DFT results

Formula; Space group; System; lab value; Functional; Remark; Result
cubic Co2ZnSi; Fm-3m, no. 225; -; -; r2SCAN; -; energy of formation -0.24 eV/atom
Na3LiFe4O12; R3; -; -; HSE06; -; computed band gap 2.56 eV
tetragonal TiV4W3; P-4m2, no. 115; -; -; LDA; -; energy of formation -0.03 eV/atom
tetragonal Mn7SiO12; I41/acd, no. 142; -; volume = 10.38 Å³/atom (diffraction); r²SCAN+U; -; volume 10.5 Å³/atom
orthorhombic MnCrBO4; Pnma, no. 62; -; -; HSE06; -; "largest atomic moment 4.17 μB; magnetisation 0.00 T; lead of parallel spins over the best other order -53 meV per magnetic atom"
orthorhombic Cs2Mn3S4; Ibam, no. 72; (001)-oriented surface, different surface termination; -; r2SCAN; may be polar; surface energy 0.93 J/m2
orthorhombic CaYCuO3; Pbcm, no. 57; -; -; r2SCAN; -; net moment 0.00 μB/atom
orthorhombic AgGa2As; Pmm2, no. 25; -; -; r²SCAN+rVV10; -; net moment 0.00 μB/atom
monoclinic ZrWO2N2; P21, no. 4; -; -; r2SCAN; -; energy of formation -1.90 eV/atom
rhombohedral SrCe5Ni3; R-3m, no. 166; -; -; r2SCAN; -; "largest atomic moment 0.66 μB; magnetisation 0.00 T; size of the spin polarisation at Fermi level 2 %; lead of parallel spins over the best other order -21 meV per magnetic atom"
rhombohedral ScZrTa3WC4; R3m, no. 160; -; -; r2SCAN; -; bulk modulus 248 GPa
tetragonal Ge3As6S; P4/mmm, no. 123; -; -; r²SCAN+rVV10; -; energy of formation 0.14 eV/atom